Computed values

antimony trisulfide (space group #166), atomically thin sheet, 2 layers
functional: HSE06@PBE
ionization potential: 5.79 eV

potassium triselenide (space group #9)
functional: LDA
calculated widest gap near the Fermi level: 0.583 eV
calculated gap between filled and empty levels: 0.583 eV

ordered Zr0.25Hf0.5Ti0.25N (space group #8)
functional: r2SCAN
calculated band gap: 0.00 eV

SrMg2As2 (space group P-3m1), Sb substituting for Mg, under -3% of biaxial strain in the (0001) plane (on the ordered crystal's own axes), 1 in 12
functional: PBE
remark: doubtful: the moment doesn't fit the electron count, so bands are partly filled on this k-mesh
net spin moment of the cell: 0.556 μB
largest spin moment on one atom: 0.059 μB

ordered Ta0.5Nb0.5N (space group #51), substitutional Zr on the Nb site, 1 in 8
functional: PBE
density of states within about 0.4 eV of the Fermi level: 0.223 states/eV per atom

niobium molybdenum iridium silicide NbMoIr2Si2 (space group #26)
functional: RPBE
net moment: 0.07 μB per atom

MoN (space group P63/mmc), (11-20) surface, 5.7 Å film
functional: SevenNet-l3i5 (machine-learned potential)
surface energy: 2.02 J/m²

half-Heusler ScAuSn (space group F-43m)
functional: PBEsol
lattice constant a: 6.420 Å
density: 9.053 g/cm³
mean distance to the nearest neighbour: 2.780 Å
shortest distance between two atoms: 2.780 Å
measured: a = 6.419 Å (X-ray diffraction)

ordered Zr0.25Ti0.75O2 (space group #21), substitutional vanadium on the Ti site (site 2 of 2), 1 in 9
functional: PBEsol
net spin moment of the cell: 1 μB
largest spin moment on one atom: 1.029 μB

Al2AsSb (space group R3m), Ni substituting for Al (next to 1 As and 3 Sb), 1 in 14
functional: PBE
remark: doubtful
net spin moment of the cell: 0.999 μB
largest spin moment on one atom: 0.443 μB

scandium bismuth aluminum oxide ScBiAl2O6 (space group #146), neutral missing Al atom (site 2 of 2), 40-atom cell, from the pure elements
functional: LAK
remark: doubtful: it includes the strain energy of another functional's geometry
defect formation energy: 10.26 eV

delta′-NbN (space group P63/mmc), (10-10) surface, 7.7 Å film
functional: PBE
mean distance to the nearest neighbour: 2.156 Å
distance between the film's outermost nuclei: 6.448 Å
shortest distance between two atoms: 2.127 Å

ordered NbAs0.5P0.5 (space group #44)
functional: PBEsol
remark: doubtful
density of states within about 0.2 eV of the Fermi level: 0.172 states/eV per atom
mean Fermi velocity: 3.136 10⁵ m/s

gallium aluminum oxide GaAlO3 (space group #1), neutral missing O atom (site 3 of 6), 30-atom cell
functional: HSE06@PBE
calculated widest gap near the Fermi level: 4.254 eV
calculated gap between filled and empty levels: 4.254 eV
measured: GaAlO3 (alloy, R-3c): band gap 6.45 eV (film, XPS energy-loss onset)

ordered W0.25Mo0.75S2 (space group #25), substitutional Re on the Mo site (site 3 of 3), 1 in 6
functional: LDA
remark: doubtful: it includes the strain energy of another functional's geometry
substitution energy: 1.89 eV

ordered Na0.5Li1.5CO3 (space group #12)
functional: PBE
volume: 11.5 Å³ per atom

H2CoO2 (space group C2/m)
functional: HSE06
calculated widest gap near the Fermi level: 3.794 eV
calculated gap between filled and empty levels: 3.794 eV
largest spin moment on one atom: 2.651 μB

BiCa8Sb3O2 (space group #38)
functional: SevenNet-0 (machine-learned potential)
transverse speed of sound in a polycrystal: 2.303 km/s
elastic Debye temperature: 257.1 K

(110)-oriented fcc aluminum surface, 8.5 Å film
functional: EAM (force field)
surface energy: 1.03 J/m²
measured: Al (Fm-3m): mean surface energy 0.98 J/m² (solid-vapor surface)

rhombohedral antimony (space group #166), Si on a lattice site, 1 in 32
functional: rev-vdW-DF2
remark: doubtful: it includes the strain energy of another functional's geometry
substitution energy: 0.74 eV

PdNiGe2 (space group P21/m), (010) surface, 7.1 Å film
functional: PBE
work function: 4.48 eV

(100)-oriented ordered CdS0.8Se0.2 surface (space group #44), 8.3 Å film
functional: r2SCAN
calculated band gap: 2.06 eV

Co-Cu-Ga compound CoCuGa3 (space group #156), substitutional Ir on the Co site, 1 in 6
functional: LDA
density of states within about 0.4 eV of the Fermi level: 0.329 states/eV per atom

CuO, (101) film, about 8 Å thick, with Se for the outermost O
functional: PBEsol
mean distance to the nearest neighbour: 1.966 Å
height between the outermost atoms: 7.941 Å
distance from a replaced site to the nearest atom of the rest of the film: 2.242 Å